DFT results

## YSbO₂F₂ (space group P-4m2)
HSE06 results
calculated lowest direct band-gap energy E_dir: 3.667 eV
optical transition energy (median): 7.899 eV

## ScAlSb2S6 (space group R3m)
LDA results
average volume per atom: 21 Å3/atom

## Al₂GaAs₂Sb (space group I-4m2), +0.75% uniaxial strain along [100]
evGW@r²SCAN results
calculated lowest direct band-gap energy E_dir: 2.052 eV

## OsBeSi (space group I4mm)
WC results
calculated lowest direct band-gap energy E_dir: 1.482 eV

## Al₂CuAuO₄ (space group P-6m2)
LDA+U results
conduction-band effective mass: 0.65 m0

## silicon diselenide (SiSe₂) (space group Ibam), on the lattice of SiS2
r²SCAN+D3(BJ) results
mean nearest-neighbor separation: 2.260 Å
average nearest-neighbor distance at the 2-coordinate Se site: 2.260 Å

## nickel tantalate (NiTa₂O₆) (space group P4₂/mnm)
r2SCAN results
largest local magnetic moment (spin contribution): 1.689 Bohr magnetons
experiment: ordered moment 1.6 μB (for Ni, 1.5 K, neutron powder diffraction)

## ordered Sc₀.₂₅In₀.₅Al₀.₂₅N (space group P2/m)
PBEsol results
lattice parameter a: 5.461 Å
cell parameter along the b axis: 3.169 Å
lattice parameter c: 5.473 Å
D_calc: 6.649 g/cc
mean nearest-neighbor separation: 2.183 Å
interaxial angle β in the conventional cell: 109.4 degrees

## NaC₂S₂ (space group C2/m)
PBEsol results
ΔHf: -0.1 eV atom⁻¹

## NaLiZrSe3 (space group C2/m), +0.8% biaxial strain in the (001) plane
HSE06 results
lowest ω_opt(Γ) (< 0 if imaginary): 55.21 1/cm

## Be₂HF₃ (space group C2)
HSE06 results
Γ-point frequency of the computational cell's topmost phonon branch: 2033 1/cm
ΔE_mix vs. I-42d BeH₂ and I-42d BeF₂: 29.95 meV atom⁻¹

## NS₂O (space group P-1), at 6 GPa
PET-OMAD-S+D3(BJ) (machine-learned potential) results
remark: without LO-TO splitting
highest-frequency Γ mode without LO–TO splitting: 1125 1/cm

## NbMo3Al4 (space group Pm)
PBEsol results
ΘD (elastic): 407.3 K

## KLiCdSe2 (space group I-4m2)
GW (G0W0 from r²SCAN) results
calculated Eg: 2.8 eV

## ordered SnWS₁.₅Se₂.₅ (space group Pm)
rev-vdW-DF2 results
remark: doubtful: it includes the strain energy of another functional's geometry
ΔHf: -0.4 eV atom⁻¹

## SrZnO2 (space group R-3m), +2.4% biaxial strain in the (0001) plane, other dimensions held
HLE17 results
calculated Eg: 3.1 eV
experiment: SrZnO2 (Pnma): band gap 3.95 eV (nanostructure, optical absorption edge)